Calculated properties

crystal & space group & system & functional & remark & result & experimental value \\
\hline
SnSi3C4 & P-43m, No. 215 & uniaxial strain ε = +1% along [111] & PBE0@PBE & doubtful: the k-points may have missed a band edge, or a crossing of bands & theoretical band gap 3.11 eV & - \\
Hg4MgTe5 & Imm2, No. 44 & - & MACE-MPA-0+D3(BJ) (machine-learned potential) & - & bulk modulus 39 GPa & - \\
fluorite-type PtIn2 & - & - & PW91 & - & density of states within about 0.2 eV of the Fermi level 0.403 states/eV per atom; mean Fermi velocity 10.86 10⁵ m/s & - \\
SrLaFeO4 & Cmcm, No. 63 & - & PBE+U & - & formation energy -2.93 eV per atom & - \\
diniobium pentoxide (Nb2O5) & Pmmn, No. 59 & +2.4% (001) biaxial strain & PBE & - & lattice constant a 3.932 Å; lattice constant b 13.32 Å; lattice constant c 3.960 Å; density 4.256 g/cm³; mean distance to the nearest neighbour 1.888 Å; shortest distance from O to its first shell of neighbours 1.797 Å & unstrained Nb2O5 (phase not stated): density 4.47 g/cm³ (given as specific gravity) \\
platinum ditelluride (PtTe2) & P-3m1, No. 164 & - & PBE+D3(BJ) & without LO-TO splitting & highest zone-center phonon frequency 170 cm⁻¹ & - \\
In2AlN3 & Cmc2_1, No. 36 & - & GLLB-SC & - & mean electron effective mass 0.16 electron masses & - \\
BeZnO2 & I-42d & - & PBE0@PBE & - & theoretical band gap 5.17 eV & - \\
RbKS3 & Cmc2_1, No. 36 & - & r²SCAN & - & mean electron effective mass 0.63 electron masses & - \\
SnWS2Se2 & P2/m, No. 10 & - & MS2 & - & density of states within about 0.2 eV of the Fermi level 0.388 states/eV per atom & - \\
carbon (C) & R-3m, No. 166 & +1.2% (0001) biaxial strain & GFN1-xTB (tight binding) & - & volume 8.9 Å³ per atom & unstrained C (Fd-3m): volume 5.67 Å³/atom (diffraction) \\
CrVO4-type iron orthovanadate & - & under +2.25% shear between [001] and [010] & r²SCAN & not the ground state & mean distance to the nearest neighbour 1.755 Å; shortest distance from V to its first shell of neighbours 1.668 Å; longest distance from V to its first shell of neighbours 1.778 Å & - \\
Li2BiNbO6 & R-3, No. 148 & P = 8 GPa & PBE & - & volume 10.9 Å³ per atom & - \\
TiWGe & P-62m, No. 189 & P = 6 GPa & LDA (VWN) & - & density of states within about 0.2 eV of the Fermi level 0.876 states/eV per atom & - \\
VSe2 & - & sheet, +1% biaxial strain in its plane & PBE & not the ground state & theoretical band gap 0.00 eV & - \\
RhPt2Ni & P3m1, No. 156 & - & LDA (VWN) & - & density of states within about 0.2 eV of the Fermi level 1.840 states/eV per atom; mean Fermi velocity 2.681 10⁵ m/s; spin polarisation near the Fermi level -24.20 %; largest spin moment on one atom 0.827 μB & - \\
ZrMoCN & R3m, No. 160 & - & PBE & - & density 7.778 g/cm³; mean distance to the nearest neighbour 2.217 Å; lattice constant a 3.187 Å; lattice constant c 15.52 Å; mean distance from the Mo site to its 6 nearest neighbours 2.224 Å & - \\
Zn5S4Se & R3m, No. 160 & uniaxial strain ε = +2% along [0001] & PBEsol & - & energy relative to the unstrained cell 2.772 meV/atom; uniaxial stress, positive in tension 2.377 GPa & - \\
CoNiZnSn & P4mm, No. 99 & +1.2% (001) biaxial strain & PBEsol & - & net magnetic moment 0.16 μB per atom & - \\
WC-type molybdenum monophosphide & - & uniaxial ε_[11-20] = +3.6%, ε⊥ = 0 & PBE & - & theoretical band gap 0.00 eV & unstrained MoP (P-6m2): band gap 0 eV (a metal, no gap) \\
V2Al & P4_2/mnm, No. 136 & - & PBEsol & - & density of states within about 0.4 eV of the Fermi level 1.010 states/eV per atom & - \\
LiAlSn2P4 & I-4 & at 6 GPa & HSE06@PBE & - & theoretical smallest direct gap 2.023 eV & - \\
Pd3Cu3Sn2 & R-3m, No. 166 & - & PW91 & - & volume 15.6 Å³ per atom & - \\
YPt3B & R-3m & - & LDA & - & volume 15.4 Å³ per atom & - \\
AgCuAl3 & R3m, No. 160 & - & EAM (force field) & - & elastic constant C44 31.06 GPa; Poisson's ratio (Hill average) 0.351; longitudinal speed of sound in a polycrystal 5.253 km/s; transverse speed of sound in a polycrystal 2.516 km/s; elastic Debye temperature 335.4 K & - \\
TaWMoN3 & P3m1 & +1% biaxial strain in the (0001) plane & PBE & - & density of states within about 0.2 eV of the Fermi level 0.492 states/eV per atom; energy relative to the unstrained cell 3.696 meV/atom; mean in-plane stress, positive in tension 5.935 GPa & - \\
cubic perovskite lead metastannate & - & P = 5 GPa & MACE-MPA-0 (machine-learned potential) & - & volume 13.6 Å³ per atom & PbSnO3 (Fd-3m) at ambient pressure: volume 15.39 Å³/atom (diffraction) \\
In2GaP3 & P3m1, No. 156 & +1% (0001) biaxial strain & PBE & - & theoretical smallest direct gap 0.384 eV & - \\
W2S3Se & - & 2D slab, uniaxial strain of +0.5% in the sheet plane, transverse to the shortest primitive vector & r²SCAN & doubtful & ionization potential 5.50 eV & - \\
MnGeTe2 & Pmmm & - & PBEsol & - & net magnetic moment 0.00 μB per atom & - \\
VFe & Pm-3m, No. 221 & - & PBEsol & - & bulk modulus 237 GPa & bulk modulus 176 GPa (ultrasonic pulse-echo) \\
Mg2AlVO6 & Cc, No. 9 & - & PBEsol0 & - & theoretical smallest direct gap 5.331 eV & - \\